DFT results

Compound  Space group  System  Functional  Remark  Result  measured
NaBi3  P63/mmc  (0001) surface, 8.4 Å film  AM05  -  vacuum work function 3.52 eV  -
rhombohedral ordered In0.75Ga0.25As  #160  Al at the Ga position, 1/4 substitution  GGA-PBEsol  -  substitution energy -0.25 eV  -
ZrSi2N4  P21/m  -  GGA-PBE  doubtful: it includes the strain energy of another functional's geometry  ΔE_f -1.09 eV per atom  -
rhombohedral BaSr2Zr2Nb2O12  #160  -  GGA-PBE  doubtful: it includes the strain energy of another functional's geometry  ΔE_f -3.01 eV per atom  -
In2SeS  Pm  Sb substituting for S (site 2 of 2), 1 in 8  DFT-LDA  doubtful: it includes the strain energy of another functional's geometry  substitution energy 1.94 eV  -
BaSi  -  (100) film, about 7 Å thick  vdW-DF-cx  -  calculated band gap 0.00 eV  -
hexagonal CaGa2  #194  neutral Ga vacancy defect, 24-atom supercell  GGA-PBE  -  mean outward relaxation of the nearest neighbours around the defect -0.045 Å; max. displacement of host atoms 0.369 Å  -
orthorhombic ordered CrTa0.5Nb0.5O4  #44  -  MACE-MPA-0 (machine-learned potential)  -  compression modulus 208 GPa  CrTa0.5Nb0.5O4 (alloy, P42/mnm): bulk modulus 175 GPa (impulse excitation)